Computed values

- nevskite (BiSe): PBE+D3(BJ) length of lattice vector a 4.217 Å, cell length c 22.61 Å, density 8.238 g/cm^3, average distance from each atom to its closest neighbor 2.933 Å, shortest Se–X distance (X in the first shell) 2.869 Å, first-shell Se bond distance (max.) 3.086 Å; vs measured: a = 5.99 Å (298 K), density = 8.31 g/cm³ (nevskite, from X-ray cell)
- antifluorite Li2S (space group Fm-3m, No. 225): GW (G0W0@PBE) calculated energy band gap 5.1 eV
- Ge2SnN4 (space group Pm, No. 6): LAK CBM effective mass 0.22 m₀
- Ge2SbInTe5 (space group P3m1, No. 156), P3m1-type order, 40% pairs of dissimilar atoms: rVV10 mean density of states in a window of roughly ±0.4 eV centred on EF 0.268 states/eV per atom, relative energy taking the P3m1 atomic ordering with 20% unlike-species pairs as zero -1.645 meV/atom
- In2CH2 (space group I-4m2, No. 119), keeping the Y2CH2 lattice: DFT-r2SCAN average distance from each atom to its closest neighbor 2.245 Å, mean distance between the indium site and the 5 closest atoms 2.260 Å
- scandium tungsten arsenide ScWAs2 (space group P-6m2, No. 187), at p = 7.5 GPa: DFT-PBEsol length of lattice vector a 3.612 Å, cell length c 12.14 Å, density 9.165 g/cm^3, average distance from each atom to its closest neighbor 2.549 Å, mean distance between the tungsten site and the 6 closest atoms 2.543 Å
- WC-type VC, +1% equibiaxial strain in (0001): DFT-PBEsol (remark: without LO-TO splitting) highest-frequency Γ mode without LO–TO splitting 521 cm⁻¹
- Ca6SiGeO2 (space group Imm2, No. 44): HSE06@PBE calculated energy band gap 0.8 eV; vs measured: Ca6SiGeO2 (alloy, Pnma): band gap = 0.84 eV (diffuse reflectance)
- WNbP2Br2 (space group P-6m2, No. 187), +1.6% biaxial strain in (0001), no Poisson relaxation: rev-vdW-DF2 mean density of states in a window of roughly ±0.2 eV centred on EF 0.740 states/eV per atom, total energy per atom referenced to zero strain 4.369 meV/atom, direction-averaged in-plane stress σip (positive for tension) 2.237 GPa
- Zn2SeTe (space group P3m1), -1.5% biaxial strain in the (11-20) plane: DFT-HSE06 calculated energy band gap 1.2 eV; vs measured: unstrained ZnSe0.5Te0.5 (alloy, F-43m): band gap = 2.3 eV
- RuCo2Si6 (space group P-3m1): SevenNet-0 (machine-learned potential) (remark: without LO-TO splitting) highest-frequency Γ mode without LO–TO splitting 369 cm⁻¹
- AuCl (space group P42/ncm): PBE0 calculated energy band gap 3.5 eV
- yttrium nitride YN (space group P-6m2, No. 187): DFT-PBE density 5.748 g/cm^3, average distance from each atom to its closest neighbor 2.465 Å, length of lattice vector a 3.354 Å, cell length c 3.052 Å, shortest Y–X distance (X any atom) 2.465 Å; vs measured: YN (Fm-3m): density = 5.89 g/cm³ (X-ray density)
- MgScS2I (space group I-4m2): DFT-r2SCAN atomic volume 27 Å3/atom
- yttrium aluminum nitride YAl2N3 (space group Cmc21, No. 36), [010] axis strained uniaxially by -2%: DFT-PBEsol atomic volume 12 Å3/atom
- HgZn7SeTe7 (space group Pm, No. 6), [001] axis strained uniaxially by -2%: Stillinger-Weber (force field) total energy per atom referenced to zero strain 2.383 meV/atom, uniaxial tensile stress (negative in compression) -1.341 GPa
- high quartz (SiO2): MACE-MPA-0+D3(BJ) (machine-learned potential) formation enthalpy -3.0 eV per atom; vs measured: SiO2 (quartz α): formation enthalpy = -910.9 kJ/mol
- WSeTe, sheet, +1% uniaxial strain in its plane, at right angles to a shortest lattice vector: DFT-HSE06 valence band maximum below the vacuum level 5.1 eV
- LaTe2I2, 2D sheet: DFT (LDA) electron affinity 4.8 eV
- In2NSb (space group P-4m2): vdW-DF-cx formation enthalpy 0.2 eV per atom
- bcc Fe: DFT-PBE atomic volume 11 Å3/atom; vs measured: volume = 11.77 Å³/atom (300 K, diffraction)
- Ta-Cu compound TaCu (space group Pm-3m, No. 221): DFT-PBE density 13.35 g/cm^3, average distance from each atom to its closest neighbor 2.703 Å, length of lattice vector a 3.121 Å, shortest Cu–X distance (X any atom) 2.703 Å
- Mn-Fe compound MnFe (space group P4/nmm, No. 129), +1.5% equibiaxial strain in (001): DFT-r2SCAN magnetization M 1.7 μ_B/atom
- molybdenum rhenium sulfide MoReS4, 2D sheet, biaxially strained in plane by -0.8%: CHGNet 0.3.0 (machine-learned potential) total energy per atom referenced to zero strain 1.466 meV/atom, mean in-plane 2D stress (positive = tensile) -0.985 N/m